Compound	Symmetry	Case	Method	Remark	Result	expt.
Sn2Ge2SSe3	R-3m, #166	-	SCAN	-	mean atomic volume 23.8 Å^3/atom	-
ZnSiO3 (zinc metasilicate)	Cm, #8	-	GGA-PBE	-	mass per unit volume 4.262 g/cm³; mean nearest-neighbour (NN) spacing 1.751 Å; unit-cell parameter a 13.63 Å; unit-cell parameter b 2.784 Å; lattice constant c 5.931 Å; β (conventional cell) 101.7 degrees	ZnSiO3 (ilmenite, R-3): density = 5.253 g/cm³ (X-ray density, powder X-ray diffraction)
CuAu-ordered Ga2AsP	-	-	GGA-PBE	doubtful	ε∞ (isotropic average) 13.06; polarization-averaged long-wavelength refractive index 3.614	-
BaYbMg4Bi4	C2/m, #12	-	SevenNet-0 (machine-learned potential)	-	lowest optical-branch frequency at the BZ center (negative for an imaginary mode) 25.65 cm^-1	-
BAlAsSb	P3m1, #156	-	SevenNet-l3i5 (machine-learned potential)	-	lowest optical-branch frequency at the BZ center (negative for an imaginary mode) 87.95 cm^-1	-
ScNbSi2	Pmn21, #31	-	GGA-PBE	-	mean atomic volume 16.6 Å^3/atom	-
AgCuPdSn	R3m, #160	-	r2SCAN+rVV10	-	N(E) within ~0.2 eV of EF 0.310 states/eV per atom	-
SnGe4SeTe4	R3m, #160	uniaxial [0001] strain of +1.5%	HSEsol	-	computed smallest valence-to-conduction band gap at the same k-point 0.730 eV	-
MgZnSe2	P3m1, #156	uniaxial [11-20] strain of +2.25%	GGA-PBE	-	static k value 9.2	-
Cu3Pb	P-6m2, #187	-	GGA-PBEsol	-	N(E) within ~0.2 eV of EF 0.405 states/eV per atom	-
In4AlAs5	R3m, #160	sheared by +3% between the [0001] and [1-100] axes	r²SCAN	-	mean nearest-neighbour (NN) spacing 2.579 Å; min. As–1NN distance 2.451 Å; longest As–neighbour distance in the first coordination sphere 2.657 Å	-
Ba2BiTaO6	I4/m, #87	uniaxial [001] strain of -1.2%	HSE06@PBE	-	computed smallest valence-to-conduction band gap at the same k-point 3.743 eV	Ba2BiTaO6 (R-3): band gap = 3.2 eV (film, 40 nm, optical absorption)
InGaSe2	P3m1, #156	(0001) plane strained biaxially by +0.75%	r2SCAN+D3(BJ)	-	mean atomic volume 27.3 Å^3/atom	-
In2SeS	-	freestanding sheet, biaxially strained in plane by +1%	SevenNet-0 (machine-learned potential)	without LO-TO splitting	highest-frequency Γ mode without LO–TO splitting 263 cm^-1	-
BiAlO3	R32, #155	-	GGA-PBE	-	mass per unit volume 7.527 g/cm³; mean nearest-neighbour (NN) spacing 2.036 Å; unit-cell parameter a 5.530 Å; lattice constant c 14.19 Å; Bi-site bond length averaged over the 6 nearest neighbours 2.424 Å	BiAlO3 (perovskite, R3c): density = 8.201 g/cm³ (from unit-cell volume)
Ga4C	P-43m	at 8 GPa	GGA-PBEsol	-	N(E) within ~0.2 eV of EF 0.308 states/eV per atom	-
GeSi4C4Sn	R3m	+1.6% biaxial strain in the (0001) plane, other dimensions held	GGA-PBE	doubtful	E_strain 7.340 meV per atom	-
MnAl (manganese aluminum)	Pm-3m, #221	in the MnFe lattice	revTPSS	-	N(E) within ~0.2 eV of EF 0.937 states/eV per atom; ⟨vF⟩ 3.112 10⁵ m/s; spin polarization near the Fermi level -83.38 %; maximum site-projected spin moment 1.723 μ_B	unstrained MnAl (τ, P4/mmm): ordered moment = 1.94 μB (for Mn)
In4SbAs3	P-43m, #215	-	GGA-PBE	-	mass per unit volume 5.336 g/cm³; mean nearest-neighbour (NN) spacing 2.717 Å; unit-cell parameter a 6.306 Å; In-site bond length averaged over the 4 nearest neighbours 2.732 Å	-
wurtzite indium monophosphide	P63mc, #186	uniaxial [1-100] strain of -0.8%	GGA-PBEsol	-	mean atomic volume 25.3 Å^3/atom	unstrained InP (F-43m): volume = 25.27 Å³/atom (diffraction)
K5Sr2As3	I4/mmm	-	MACE-MPA-0 (machine-learned potential)	-	elastic stiffness coefficient c44 9.98 GPa; Poisson's ratio (Hill) 0.255; aggregate compressional wave velocity VP 3.419 km s⁻¹; transverse acoustic velocity vT in polycrystalline form 1.960 km s⁻¹; θD from the mean sound velocity 196.6 K	-
Ga2TeSe	R3m, #160	-3.6% biaxial strain parallel to (0001), zero out-of-plane strain	DFT-LDA	-	computed bandgap energy 0.37 eV	GaTe0.5Se0.5 (alloy, monoclinic, C2/m): band gap = 1.8 eV (nanostructure, photoluminescence)
ScInO3	C2/m	on the lattice of GaInO3	vdW-DF-cx	-	harmonic mean of the directional hole effective masses 2.215 m0	-
γ-VH2	Fm-3m	-	WC	-	bulk modulus 195 GPa	-